First-principles data

Formula & Space group & Case & Method & Remark & Result & measured \\
\hline
ordered ZnSe0.2Te0.8 & No. 44 & - & Stillinger-Weber (force field) & - & G_Hill 24.58 GPa; Young's modulus E in the Hill approximation 65.05 GPa; Poisson's ratio (Hill) 0.323; polycrystalline longitudinal sound velocity 4.101 km/s; S-wave velocity of the polycrystalline material 2.096 km/s; Debye temperature Θ_D from the average sound velocity 232.5 K & - \\
ordered Mg0.2Zn0.8Se & No. 119 & - & DFT-r2SCAN & - & lowest zone-center optical phonon frequency (negative if imaginary) 49.15 1/cm; mean electronic dielectric constant ε_∞ 5.893; static refractive index n(0) averaged over directions 2.428; linear birefringence (e-ray index minus o-ray index) -0.027 & - \\
Sc2CuGa3 & P3m1 & on the lattice of Sc2AuGa3 & DFT-PBEsol & - & ρλ along the c-axis 72.07 10⁻¹⁶ Ω m² & - \\
3R-tungsten disulfide & No. 160 & [1-100]–[11-20] shear strain: +3% & r2SCAN+D3(BJ) & doubtful: two programs disagree under rev-vdW-DF2 & c-axis lattice thermal conductivity at room temperature 3.388 W/m·K & unstrained WS2 (P63/mmc): thermal conductivity = 2.9 W/(m K) (along c, 295 K, frequency-domain thermoreflectance) \\